Calculations on Ag2F(10-10) surface (space group P-3m1) (d_slab = 12.5 Å) with PBE yield a calculated electronic band gap of 0.0 eV. Experiment gives bulk Ag2F (hexagonal, P-3m1) a band gap of 0 eV (a metal, no gap).
With PBEsol, we obtain for TaNb2C3(0 0 1) surface (space group I4/mmm) (d_slab = 6.7 Å) a work function Φ of 3.5 eV.
With r2SCAN, we obtain for iodine on the tellurium site in WVSe2Te2 (space group P-6m2) (site fraction 1/8) (remark: doubtful: it includes the strain energy of another functional's geometry) a substitution energy E_sub of 0.1 eV.
Calculations on tantalum on the niobium site in NbN (space group Amm2) (25% Ta-doped, under -1.2% (10-10) epitaxial strain) with PBEsol yield a mean density of states in a window of roughly ±0.4 eV centred on EF of 0.116 states/eV per atom.
With PBEsol, we obtain for Mg3ZnO4 (space group Pm-3m) a cell parameter a of 4.229 Å.
Calculations on ZrSn2GeSi2N8 (space group Pm) with PBE yield a CBM effective mass of 0.30 m_0.
With PBE, we obtain for WC-type MoC(11-20) surface (d_slab = 8.7 Å) (remark: doubtful: it includes the strain energy of another functional's geometry) an E_surf of 3.4 J m-2.
With PET-MAD-S 1.6 (machine-learned potential), we obtain for Cd8Se3STe4 (space group P3m1) a volume per atom of 32 Å^3/atom.
With PBE, we obtain for 3R-CuInO2 a volume per atom of 14 Å^3/atom. When CuInO2 (R-3m) is measured, the volume is 13.60 Å³/atom (diffraction).
Calculations on Sc3AlInN5 (space group Cm) with WC (remark: doubtful: it includes the strain energy of another functional's geometry) yield an E_mix (ref. Sc3In2N5 and Sc3Al2N5, both C2/m) of 24.41 meV per atom.
Calculations on chlorine on the selenium site in HfZrS2Se2 (space group P-3m1) (site fraction 1/8) with vdW-DF yield a calculated widest gap in the density of states around EF of 0.703 eV and a calculated occupied-unoccupied gap of 0.000 eV.
Calculations on a sheet of In6TeS2Se3 with revPBE (remark: doubtful: it includes the strain energy of another functional's geometry) yield a mixing energy relative to isostructural In2TeSe and In2SSe sheets of -8.333 meV per atom.